DFT results

ReIr$_5$ (Cmmm, No. 65); DFT-r2SCAN; volume: 14.3 Å³/atom
Ti$_6$RuTe$_2$ (P$\bar{6}$2m, No. 189); mBEEF; volume: 17.5 Å³/atom
MgB$_2$SiO$_6$ (R$\bar{3}$, No. 148); MACE-MPA-0 (machine-learned potential); volume: 8.5 Å³/atom
MgZn3S3Se (Amm2), -3% biaxial strain in the (001) plane; DFT (LDA); volume: 19.9 Å³/atom
InGa$_5$Al$_2$Sb$_8$ (R3m, No. 160); DFT-PBEsol; volume: 29.5 Å³/atom
BaTa2O6 (P-31m), +1.6% biaxial strain in the (0001) plane; DFT-r2SCAN; volume: 15.9 Å³/atom
CdI2-type SiS$_2$ (P$\bar{3}$m1, No. 164); r2SCAN+rVV10; volume: 18.2 Å³/atom; vs observed: SiS2 (I-42d): volume = 21.34 Å³/atom (diffraction)
Pt4Ni (C2/m); EAM (force field); volume: 14.2 Å³/atom